DFT results

Ta3Nb4Rh6 in R-3m | PET-OMat-S (machine-learned potential) | bulk modulus: 220 GPa
FeNi5 in C2/m | EAM (force field) | bulk modulus: 167 GPa
zinc selenide (ZnSe) in R3m | Stillinger-Weber (force field) | bulk modulus: 63 GPa; vs experiment: ZnSe (F-43m): bulk modulus = 62.4 GPa
TaCu2 in I4/mmm | SG4 | bulk modulus: 182 GPa
HfPd2In in P4/mmm | PET-OMat-S (machine-learned potential) | bulk modulus: 132 GPa
HfMoNb in P3m1 | PET-OMAD-S (machine-learned potential) | bulk modulus: 152 GPa
Nb2Ni2Zn3 in C2/m | MACE-MPA-0 (machine-learned potential) | bulk modulus: 139 GPa
MgHgZn2Se2S2 in Cm | DFT-HSE06 | bulk modulus: 59 GPa